First-principles data

VTaTi$_{6}$C$_{4}$ (Cm), under 9 GPa; PBE; atomic volume: 12.4 Å3/atom
Nb$_{4}$Ta$_{2}$AsP$_{5}$ (Imm2), ε$_{biax}$ = +0.75% in the (001) plane; PET-OMAD-S (machine-learned potential); atomic volume: 15.9 Å3/atom
PbSi9 (R3m); PBE; atomic volume: 22.1 Å3/atom
HfSiC$_{2}$ (P6$_{3}$mc), ε$_{biax}$ = +1% in the (0001) plane; PET-OMAD-S (machine-learned potential); atomic volume: 13.2 Å3/atom
CdAgMg$_{2}$ (Fm-3m), under 8 GPa; r2SCAN; atomic volume: 17.3 Å3/atom
InSe (Pnnm); MACE-MPA-0 (machine-learned potential) (remark: doubtful: it relaxed to a cell whose proportions differ from the given one's by over 8%); atomic volume: 28.7 Å3/atom
Y$_{2}$GeHfO$_{7}$ (Cm); MACE-MPA-0 (machine-learned potential); atomic volume: 15.5 Å3/atom
ordered AlTe$_{0.25}$Se$_{0.25}$S$_{0.5}$ (P3m1), under 6 GPa; PBEsol+D3(BJ)+SOC; atomic volume: 20.6 Å3/atom
La2Si2O7 (Fd-3m); MACE-MPA-0+D3(BJ) (machine-learned potential); atomic volume: 11.3 Å3/atom [lab value: La2Si2O7 (P-1): volume 13.17 Å³/atom (diffraction)]
TiIn (R-3m); r2SCAN; atomic volume: 19.8 Å3/atom
YNbO4 (I-4m2), -1.2% biaxial strain in the (100) plane; MACE-MPA-0 (machine-learned potential); atomic volume: 15.1 Å3/atom [lab value: unstrained YNbO4 (C2/c): volume 12.36 Å³/atom (diffraction)]
GaP (R-3m), under 12 GPa; MACE-MPA-0 (machine-learned potential); atomic volume: 18.3 Å3/atom [lab value: GaP (F-43m) at ambient pressure: volume 20.24 Å³/atom (diffraction)]
TaZrCN (R3m); PBEsol; atomic volume: 11.4 Å3/atom
ordered Cd$_{0.2}$Hg$_{0.8}$S (R3m); BLYP; atomic volume: 28.8 Å3/atom
Al$_{8}$MoTi$_{3}$ (Imm2), ε$_{biax}$ = +3% in the (001) plane; EAM (force field); atomic volume: 17.5 Å3/atom
Cu$_{2}$NiCo (P3m1), ε$_{biax}$ = -2.4% in the (0001) plane; PET-OMat-S (machine-learned potential); atomic volume: 10.9 Å3/atom
Ti$_{3}$PbBa$_{2}$O$_{9}$ (P4/mmm); PBE; atomic volume: 12.9 Å3/atom
Pb2MoO5 (C2/m), -2% uniaxial strain along [010]; r2SCAN; atomic volume: 17.3 Å3/atom [lab value: unstrained Pb2MoO5 (C2/m): volume 16.98 Å³/atom (diffraction)]
CaHgH3 (R3c); PBEsol; atomic volume: 14.0 Å3/atom
ReNb$_{3}$S$_{4}$Se$_{4}$ (P3m1), ε$_{biax}$ = +2% in the (0001) plane; GFN1-xTB (tight binding) (remark: doubtful: it relaxed to a cell whose proportions differ from the given one's by over 8%); atomic volume: 17.6 Å3/atom
zinc-blende CdO; MACE-MPA-0+D3(BJ) (machine-learned potential); atomic volume: 16.7 Å3/atom [lab value: CdO (Fm-3m): volume 12.94 Å³/atom (diffraction)]
SnPdNiAu (P3m1), ε$_{biax}$ = +2.4% in the (11-20) plane; PET-MAD-S 1.6 (machine-learned potential); atomic volume: 18.4 Å3/atom
InB$_{3}$N$_{2}$As$_{2}$ (R3m), under 4 GPa; r2SCAN; atomic volume: 12.1 Å3/atom
Pt$_{2}$Co$_{3}$Mn$_{3}$ (P4mm); r2SCAN (remark: not the ground state); atomic volume: 13.5 Å3/atom
NiPdGe$_{2}$ (Pmn2$_{1}$), ε$_{biax}$ = -2.4% in the (001) plane; PET-OMat-S (machine-learned potential); atomic volume: 15.0 Å3/atom
Sn5C4Ge (R3m), +1.5% biaxial strain in the (0001) plane; rev-vdW-DF2; atomic volume: 18.7 Å3/atom
ordered Si$_{0.125}$Ge$_{0.875}$ (Amm2), [010] axis strained uniaxially by +2%; PBE; atomic volume: 23.8 Å3/atom
RuB2-type OsB$_{2}$; SevenNet-0 (machine-learned potential); atomic volume: 9.4 Å3/atom [lab value: volume 9.18 Å³/atom (diffraction)]
TaAlBa$_{2}$O$_{6}$ (Fm-3m); r2SCAN; atomic volume: 12.7 Å3/atom
Ta2Te5 (I4/mmm); PBE; atomic volume: 50.4 Å3/atom
Pd2AgAu (Fm-3m); PBEsol; atomic volume: 15.7 Å3/atom
Ru$_{2}$Si (P6$_{3}$/mmc); SevenNet-0 (machine-learned potential); atomic volume: 13.4 Å3/atom